We ran r2SCAN on the Si_Ge (q = 0) defect in ordered Ge0.2Si0.8 (space group Imma) (30-atom simulation cell, Ge-rich chemical potentials) and found that its formation energy is 0.0 eV.
We ran PET-OMat-S+D3(BJ) (machine-learned potential) on a nanosheet of Cd2AsBr (space group R3m) (4-layer slab) and found that its cleavage energy is 0.3 J/m2.
We ran PBEsol on a vanadium atom occupying a Sn lattice site in cubic barium stannate (space group Pm-3m) (dopant: V, 14.3%) and found that its lattice constant a is 4.099 Å, its mean distance from the doped site to its 6 nearest neighbours is 1.961 Å and its change in volume per atom is -1.899 %.
When the (010) facet of Ca2AgZn (space group Amm2) (8.1 Å thick film) is calculated with PBEsol, the mean distance to the nearest neighbour is 2.849 Å, the distance between the film's outermost nuclei is 6.178 Å and the shortest distance between two atoms is 2.595 Å.
We ran PBEsol on Li4AgF5 (space group C2/m) and found that its lattice constant a is 9.564 Å, its lattice constant b is 2.834 Å and its lattice constant c is 8.023 Å.
We ran PET-OMat-S (machine-learned potential) on Ge substituting for B in B2S2Te (space group I41md) (1 in 12) and found that its substitution energy is 0.7 eV.
We ran PBE on HfSnO4 (space group Cmmm) (under +3% of biaxial strain in the (001) plane ({001} on the underlying tetragonal axes)) and found that its calculated widest gap near the Fermi level is 1.938 eV and its calculated gap between filled and empty levels is 1.938 eV.
We ran LAK on CuPt-ordered In0.5Ga0.5P (space group R3m) (remark: doubtful: it includes the strain energy of another functional's geometry) and found that its formation energy is -0.5 eV/atom.
We ran PBEsol+D3(BJ) on ZnAg3 (space group P6_3/mmc) and found that its calculated band gap is 0.0 eV.
When a neutral Be vacancy (site 3 of 3) in Be10HfZr (space group P6/mmm) (36-atom cell) is calculated with PBE, the density of states within about 0.4 eV of the Fermi level is 0.300 states/eV per atom.
When a (10-10) surface slab of gallium arsenide (roughly 10 angstroms thick) is calculated with LDA, the electron affinity is 4.1 eV.
We ran PBE+D3(BJ) on ordered In0.4Al0.4Ga0.2As (space group C2) (remark: doubtful: it includes the strain energy of another functional's geometry) and found that its energy of mixing from In2Ga3As5 and In2Al3As5 in the C2 structure is 0.802 meV/atom.
We ran HSE03 on a (110) surface slab of titanium dioxide (roughly 10 angstroms thick) and found that its calculated band gap is 2.6 eV.
When MoAl2 (space group P4/mmm) (+0.75% biaxial strain in the (001) plane) is calculated with r2SCAN, the density of states within about 0.4 eV of the Fermi level is 0.420 states/eV per atom.
We ran GLLB-SC on 2H-silicon carbide and found that its calculated band gap is 3.8 eV. In the lab, it shows a band gap of 3.3 eV (2H, 298 K, indirect, approximate).
We ran PBEsol on ilmenite cobalt titanate and found that its lattice constant a is 4.996 Å, its lattice constant c is 13.82 Å, its density is 5.161 g/cm³, its mean distance to the nearest neighbour is 1.908 Å and its mean distance from Ti to its 6 nearest neighbours is 1.981 Å. Experiment gives it a = 5.064, c = 13.908 Å (ilmenite, 150 K, neutron powder diffraction) and a density of 4.986 g/cm³ (ilmenite type, 298 K, X-ray diffraction).
When a nanosheet of boron nitride (space group P-6m2) (3-layer slab) is calculated with rev-vdW-DF2, the ionization energy is 6.0 eV.
We ran PBE+D3(BJ)+SOC on the (110) surface of zinc-blende MgSe (space group F-43m) (8.4 Å film) and found that its calculated band gap is 2.8 eV. Measurements on bulk MgSe (zinc blende, F-43m) find a band gap of 4.05 eV (300 K).
We ran r2SCAN on the (100) facet of CoNi2Si6 (space group I4/mmm) (7.6 Å thick film) (remark: doubtful: it includes the strain energy of another functional's geometry) and found that its surface energy is 1.6 J/m2.
We ran LDA on RuPtNi4Si6 (space group I-42m) and found that its density of states within about 0.4 eV of the Fermi level is 0.477 states/eV per atom.
We ran PBEsol on the (001) facet of iron monoboride (space group Pnma) (9.9 Å thick film) and found that its density of states within about 0.2 eV of the Fermi level is 0.683 states/eV per atom, its spin polarisation near the Fermi level is -53.80 % and its largest spin moment on one atom is 1.982 μB.
We ran PET-OMat-S (machine-learned potential) on the (11-20) facet of B3N2P (space group P3m1) (5.5 Å thick film) and found that its surface energy is -0.2 J/m2.
We ran PBE+D3(BJ) on a sheet of Bi2Te2S (space group R-3m) (2 layers) and found that its ionization energy is 5.1 eV.
We ran PBEsol on the N_C (q = 0) defect in Hf2Zr2CN3 (space group P-6m2) (pure-element reservoirs, 32-atom supercell) and found that its formation energy is -2.4 eV.
We ran PBE on ScAu3 (space group P63/mmc) and found that its lattice constant a is 5.976 Å and its lattice constant c is 4.787 Å.
When the (110) facet of pyrite-type zinc diselenide (space group Pa-3) (6.7 Å thick film) is calculated with LDA, the electron affinity is 4.7 eV.
We ran r2SCAN on Sc substituting for Zr in ZrReSi (space group P31m) (1 in 9) and found that its lattice constant a is 6.969 Å, its lattice constant c is 3.420 Å, its mean distance from the doped site to its 11 nearest neighbours is 2.865 Å and its change in volume per atom is -0.142 %.
We ran r2SCAN on the (001) surface of GaTa4Se8 (space group F-43m) (5.2 Å film) and found that its density of states within about 0.2 eV of the Fermi level is 0.618 states/eV per atom.
When InGa2Al3P6 (space group Cm) is calculated with SCAN, the calculated band gap is 1.8 eV.
When a sheet of Bi2S3 is calculated with HSE06, the ionization energy is 6.9 eV.
When the (110) facet of cubic aluminum arsenide (8.1 Å thick film) is calculated with r2SCAN+rVV10, the ionization energy is 5.7 eV. In the lab, AlAs (F-43m) shows an ionisation energy of 6 eV.
When Hf3Mo2WC3N3 (space group P31m) is calculated with r2SCAN (remark: doubtful: it includes the strain energy of another functional's geometry), the formation energy is -0.7 eV/atom.